DFT results

Q: What does GW (G0W0@HSE06) give for Cu3AgCl4 [I-42m, no. 121] (+1.6% (001) biaxial strain)?
A: The calculated lowest direct bandgap is 2.447 eV.

Q: What does GGA-PBEsol give for VFe3Se4 [P-43m, no. 215]?
A: The incompressibility is 31 GPa.

Task: estimate the WC result for chalcopyrite AgTlSe2 (remark: without LO-TO splitting).
Answer: highest optical phonon frequency at Γ 182 cm-1

Task: estimate the r²SCAN result for gamma-TaNO (-1.2% (100) biaxial strain).
Answer: E_strain 4.474 meV per atom and ⟨σ_∥⟩ (tension positive) -4.432 GPa

Task: estimate the DFT-LDA result for ordered Sr0.5Ca0.5BiF5 [C2, no. 5] (remark: doubtful: it includes the strain energy of another functional's geometry).
Answer: alloy formation enthalpy from the C2/c parent compounds SrBiF5 and CaBiF5 2.067 meV per atom

Experimentally, unstrained BeO (wurtzite, P63mc) has a band gap of 10.6 eV.
Task: estimate the HSE result for BeO [P4_2/mnm, no. 136] (-1% [110] uniaxial strain).
Answer: calculated lowest direct bandgap 9.262 eV, E_strain 0.807 meV per atom and uniaxial stress σ (positive in tension) -3.649 GPa

Task: estimate the GGA-PBEsol result for MoNi [Pmma, no. 51].
Answer: enthalpy of formation -0.04 eV atom⁻¹

Q: What does r²SCAN+rVV10 give for CaCrBr5Cl [P1, no. 1] (remark: doubtful: the gap is so narrow that the bands may be crossed or inverted)?
A: The calculated band gap is 0.07 eV.